Computed values

We ran DFT (r2SCAN) on tetragonal IrZrHf in I4mm, tetragonal and found that its net spin moment is 0.0 μ_B/atom. We ran r2SCAN+U+rVV10 on AgMnSbBr6 in P312 (remark: the magnetic order is undecided) and found that its net spin moment is 0.0 μ_B/atom. We ran r2SCAN+U+rVV10 on rock-salt LiBr in Fm-3m and found that its net spin moment is 0.0 μ_B/atom. When tetragonal RuMg₂Tb in P4mm, tetragonal is calculated with DFT (r2SCAN) (remark: 4f moments left out), the net spin moment is 0.0 μ_B/atom. We ran DFT (r2SCAN) on orthorhombic TiHfLiO₄ in Imma, orthorhombic and found that its net spin moment is 0.0 μ_B/atom. We ran DFT (PBE) on hexagonal NbCsI₃ in P6₃/mmc, hexagonal and found that its net spin moment is 0.0 μ_B/atom. We ran DFT (PBE) on tetragonal BiMgNa in P4/nmm, tetragonal and found that its net spin moment is 0.0 μ_B/atom. When monoclinic GaMnNi₂ in C2/m, monoclinic is calculated with DFT (r2SCAN), the net spin moment is 1.1 μ_B/atom. Experiment gives GaMnNi2 (martensite) a saturation moment per atom of 1 μB (approximate, read from composition map). We ran DFT (PBE) on half-Heusler SnPtMn and found that its net spin moment is 1.2 μ_B/atom. When SnPtMn (F-43m) is measured, the net moment is 1.14 μB/atom. We ran DFT (r2SCAN) on orthorhombic CoBaOS in Cmcm, orthorhombic and found that its net spin moment is 0.0 μ_B/atom. When trigonal HfAs₂O₆F₂ in P3̄, trigonal is calculated with DFT (r2SCAN), the net spin moment is 0.0 μ_B/atom. We ran r2SCAN+U on CuCo2F6 in C2/m and found that its net spin moment is 0.6 μ_B/atom. When tetragonal RuMg₂Gd₂ in I4/mmm, tetragonal is calculated with DFT (r2SCAN) (remark: the magnetic order is undecided), the net spin moment is 2.9 μ_B/atom. When orthorhombic RuRbBrF₅ in Amm2, orthorhombic is calculated with r2SCAN+rVV10, the net spin moment is 0.0 μ_B/atom. When orthorhombic Os₂ReTa₃Si₃ in Ima2, orthorhombic is calculated with DFT (PBE), the net spin moment is 0.0 μ_B/atom. We ran DFT (r2SCAN) on orthorhombic Zn₂NCl in Pna2₁, orthorhombic and found that its net spin moment is 0.0 μ_B/atom. When γ-Ag2WO4 in Fd-3m is calculated with r2SCAN+rVV10, the net spin moment is 0.0 μ_B/atom. When cubic Ga₂PdRu in Fm3̄m, cubic is calculated with DFT (r2SCAN), the net spin moment is 0.0 μ_B/atom. We ran DFT (r2SCAN) on hexagonal Rh₂Os₂W in P6₃/mmc, hexagonal and found that its net spin moment is 0.0 μ_B/atom. We ran DFT (r2SCAN) on double perovskite IrYBa₂O₆ and found that its net spin moment is 0.2 μ_B/atom. We ran DFT (r2SCAN) on orthorhombic PtV₂B₂ in Cmmm, orthorhombic and found that its net spin moment is 0.0 μ_B/atom. When orthorhombic SnMnBr₄ in P2₁2₁2, orthorhombic is calculated with r2SCAN+U+rVV10, the net spin moment is 0.0 μ_B/atom. We ran DFT (r2SCAN) on hexagonal InAuS₂ in P6₃/mmc, hexagonal and found that its net spin moment is 0.0 μ_B/atom. When CsMn2AsPo in P4/mmm is calculated with r2SCAN+rVV10, the net spin moment is 0.0 μ_B/atom.